{"compound": "B2 TiOs", "space_group": "No. 221", "method": "OFR2", "energy of formation [eV/atom]": -0.77}
{"compound": "Al1 Ge1 Na1", "space_group": "No. 129", "observed": "a = 4.164, c = 7.427 Å (diffraction)", "method": "PBE", "lattice constant a [Å]": 4.185, "lattice constant c [Å]": 7.436}
{"compound": "rocksalt TiC", "space_group": "No. 225", "observed": "shear modulus = 182 GPa (cubic, 293 K, polycrystal average from single-crystal data), Young's modulus = 430 GPa (whisker), Poisson's ratio = 0.19 (bulk value), C11 = 500 GPa (NaCl structure), C12 = 113 GPa", "method": "r2SCAN+D4", "isotropic shear modulus [GPa]": 196, "isotropic Young's modulus [GPa]": 473, "isotropic Poisson's ratio": 0.205, "elastic constant C11 [GPa]": 541, "elastic constant C12 [GPa]": 130, "elastic constant C13 [GPa]": 130}
{"compound": "Bi1 I1 Te1", "space_group": "No. 156", "observed": "electronic permittivity = 19 (in the basal plane)", "method": "PBE+D3", "electronic permittivity": 12.9}
{"compound": "Ni1 O4 S1", "space_group": "No. 63", "observed": "formation enthalpy = -213 kcal/mol (298 K, dissociation pressure)", "method": "BEEF-vdW", "energy of formation [eV/atom]": -1.10}
{"compound": "Fe1 Mo2 O8 Rb1", "space_group": "No. 164", "method": "vdW-DF-cx", "remark": "in its own antiferromagnetic order", "net moment [μB/atom]": 0.00}
{"compound": "wulfenite (PbMoO4)", "space_group": "I41/a", "observed": "formation enthalpy = -1051.9 kJ/mol (wulfenite, 298.15 K)", "method": "r²SCAN", "energy of formation [eV/atom]": -1.97}
{"compound": "C15 YbAl2", "observed": "a = 7.877 Å (Cu2Mg type)", "method": "LAK", "lattice constant a [Å]": 7.862}
{"compound": "tetragonal Mo5Si3", "space_group": "No. 140", "observed": "a = 9.643, c = 4.91 Å (D8m)", "method": "revTPSS", "lattice constant a [Å]": 9.618, "lattice constant c [Å]": 4.873}
{"compound": "Mg1 O1", "system": "based on the r2SCAN crystal structure", "observed": "band gap = 7.67 eV (ground-state structure, not zinc-blende)", "method": "G₀W₀@r2SCAN", "calculated least direct gap [eV]": 8.12}
{"compound": "orthorhombic CuGeO3", "observed": "band gap = 3.5 eV (orthorhombic chain germanate, optical absorption)", "method": "PBEsol", "calculated band gap [eV]": 0.73}
{"compound": "orthorhombic EuF3", "observed": "formation enthalpy = -1584 kJ/mol", "method": "BEEF-vdW", "energy of formation [eV/atom]": -3.66}
{"compound": "tetragonal KO2", "observed": "volume = 18.16 Å³/atom (diffraction)", "method": "r²SCAN", "volume [Å³/atom]": 16.4}
{"compound": "InVO4", "space_group": "Cmcm", "method": "SCAN", "calculated band gap [eV]": 3.60}
{"compound": "CsBi3Se5", "space_group": "Pnma", "method": "PBE0", "calculated least direct gap [eV]": 2.19}
{"compound": "CrOCl", "space_group": "Pmmn", "method": "r2SCAN+rVV10", "elastic constant C33 [GPa]": 34.6, "elastic constant C44 [GPa]": 14.0, "elastic constant C66 [GPa]": 62.2}